At the HSE03 level, aluminum antimonide shows a calculated band gap of 1.67 eV. As measured, AlSb (F-43m) has a band gap of 1.6 eV (300 K).
According to PBE, the (0 0 1) surface of Ge₂Si₃ (space group C2/m, No. 12) (10.6-Å-thick slab passivated with hydrogen) has an electron affinity of 3.66 eV.
According to PBEsol+D3, a (11-20) film of BeSiP2 (about 11 Å thick (on the ordered crystal's own axes), with Sb for the outermost P) has an electron affinity of 4.64 eV.
At the PBE level, TeSe₅ (space group P1, No. 1) (remark: doubtful: it relaxed to a cell whose proportions differ from the given one's by over 8%) shows a formation energy of 0.00 eV/atom.
According to PBE, BaSr₃O₂I₄ (space group Cm, No. 8) has a mean distance from Sr to its 2 nearest neighbours of 2.392 Å and a mean distance from Ba to its 2 nearest neighbours of 2.568 Å.
At the PBE+D3 level, BeZnGe₂As₂P₂ (space group C2, No. 5) shows a formation energy of -0.17 eV/atom.
According to PBE, Zn on the Pt site (10-fold site) in IrPtGeSi (space group Pm, No. 6) (25% Zn-doped, at a (001) biaxial strain of -1.5% (ordered structure's axes)) has a density of states within about 0.4 eV of the Fermi level of 0.284 states/eV per atom.
At the PBE level, the (11-20) surface of PbCdSTe (space group R3m, No. 160) (8.5 Å thin film) shows a surface energy of 0.10 J/m2.
At the PBEsol level, Sb on the Sn site (next to 1 Si and 3 Sn) in Sn₂GeSi (space group R3m, No. 160) (1 out of 14) shows a density of states within about 0.4 eV of the Fermi level of 0.212 states/eV per atom.
At the r2SCAN+D3(BJ) level, Si on the N site in silver nitrite (space group Imm2, No. 44) (1 out of 8) shows a substitution energy of -2.93 eV.
According to r2SCAN, a neutral Cu-on-Se antisite in CuZn2InSe4 (space group I-42m) (32-atom cell) has a mean outward shift of the defect site's first shell of neighbours of -0.023 Å and a largest shift of a host atom of 0.396 Å.
At the r2SCAN+rVV10 level, neutral W on the Te site (site 4 of 4) in W₃MoSe₄Te₄ (space group Pm, No. 6) (24 atoms per supercell, pure elements as reference) shows a formation energy of 4.27 eV.
According to PET-OMAD-S+D3(BJ) (machine-learned potential), the (0 0 1) surface of InGaAlN₃ (space group P2₁, No. 4) (4.9 Å thin film) has a surface energy of 2.43 J/m2.
At the PBEsol level, Cd on the Zn site (site 5 of 6) in Zn₆S₅Se (space group P3m1, No. 156) (1 out of 18) shows a lattice constant a of 3.837 Å, a lattice constant c of 18.84 Å, a mean distance from the doped site to its 4 nearest neighbours of 2.521 Å and a change in volume per atom of 1.589 %.
At the PET-MAD-S 1.6+D3(BJ) (machine-learned potential) level, the (110) surface of zinc-blende AlAs (space group F-43m) (10.1 Å film) shows a surface energy of 1.00 J/m2.
At the PBEsol level, Ba on the Cs site (15-fold site) in Cs₄Au₆S₅ (space group P31m, No. 157) (12.5% Ba doping) shows a calculated widest gap near the Fermi level of 2.130 eV and a calculated gap between filled and empty levels of 0.000 eV.
At the AM05 level, a neutral Si-on-Cu antisite in stannite Cu2HgSiTe4 (space group I-42m) (32-atom cell, from the pure elements) (remark: doubtful: it includes the strain energy of another functional's geometry) shows a formation energy of 2.02 eV.
According to PBE+D3(BJ), a sheet of gallium(II) sulfide (space group R3m, No. 160) (4L) has a mean distance to the nearest neighbour of 2.355 Å, a height between the outermost atoms of 27.69 Å and a mean spacing of the layers of 7.677 Å.
At the PBEsol level, a neutral O vacancy (2-fold site) in beta-Mn2V2O7 (space group C2/m) (33-atom cell) shows a net spin moment of the cell of 32 μB and a largest spin moment on one atom of 4.589 μB.
At the r2SCAN level, LaIrP (space group I4₁md, No. 109) shows a lattice constant a of 4.167 Å, a lattice constant c of 14.27 Å, a density of 9.705 g/cm³, a mean distance to the nearest neighbour of 2.628 Å and a shortest distance between two atoms of 2.390 Å. Experimentally, it has a = 4.149, c = 14.278 Å (X-ray diffraction).
According to PBE, a (010) film of Ba₂AlAs (approximately 8 Å thick, indexed in the ordered unit cell, with In on the outermost Al sites) has a work function of 2.93 eV.
According to HSE06@PBE, a sheet of PtPdSe₂S₂ (space group Pc, No. 7) (1-layer-thick film) has a calculated smallest direct gap of 2.029 eV.
At the LDA level, Na3In (space group I4/mmm) shows a density of states within about 0.2 eV of the Fermi level of 0.549 states/eV per atom and a mean Fermi velocity of 5.760 10⁵ m/s.
According to PBE, Sc3PO7 (space group R3m) (remark: doubtful: it includes the strain energy of another functional's geometry) has a formation energy of -3.11 eV/atom.
At the LDA level, a sheet of TaNbWSe₄S₂ (space group Cm, No. 8) (1-layer-thick film) (remark: doubtful) shows an ionization energy of 5.92 eV.
At the PBEsol level, the (1 0 0) surface of PtPdGe₂ (space group Pmn2₁, No. 31) (5.5 Å thin film) shows a mean distance to the nearest neighbour of 2.457 Å, a distance between the film's outermost nuclei of 3.609 Å and a shortest distance between two atoms of 2.439 Å.
According to PBE, manganese selenide (space group R-3m, No. 166) has a lattice constant a of 3.820 Å and a lattice constant c of 9.308 Å.
At the HSE06+D3(BJ) level, the (11-20) surface of InGaAl₂P₄ (space group R3m, No. 160) (5.9 Å thin film) shows an electron affinity of 4.80 eV.
At the PBEsol level, a neutral C vacancy (site 1 of 3) in Si6C5Ge (space group Pmm2) (48-atom cell, from the pure elements) shows a formation energy of 3.07 eV.
At the LDA level, the (10-10) surface of gallium nitride (5.5 Å thin film) shows a calculated band gap of 2.03 eV. In experiments on bulk GaN (2H, P63mc), the band gap is 3.39 eV (direct).
According to PBEsol, the (0 1 0) surface of In₂GaPAs₂ (space group Cm, No. 8) (4.2 Å thin film) has an ionization energy of 5.23 eV.
At the LDA level, the (11-20) surface of MgCd2SeTe2 (space group P3m1) (8.9 Å film) shows an ionization energy of 5.73 eV.